First-principles data

Compound	Space group	Case	Theory	Remark	Atomic volume [Å3/atom]	measured
monoclinic Rb2InGaAs2O	Cm	pressure: 1 GPa	r2SCAN	-	25	-
orthorhombic Ta3Co5	Cmmm	pressure: 16 GPa	EAM (force field)	doubtful: it relaxed to a cell whose proportions differ from the given one's by over 8%	12	-
cubic Kr	Im-3m	-	HSE06+D3	-	55	-
InGa2Sc3N6	Amm2	-	r2SCAN	-	13	-
CuAu-ordered InGaSb2	P-4m2	-	SevenNet-l3i5 (machine-learned potential)	-	33	-
CaAu4In2	I4/mmm	-2% biaxial strain in the (100) plane	PET-OMat-S (machine-learned potential)	-	21	-
orthorhombic WB	-	+1.6% strain applied along the [010] axis	BEEF-vdW	-	11	unstrained WB (I41/amd): volume = 10.27 Å³/atom (diffraction)
trigonal RaHg2P2	P-3m1	-	PBEsol	-	26	-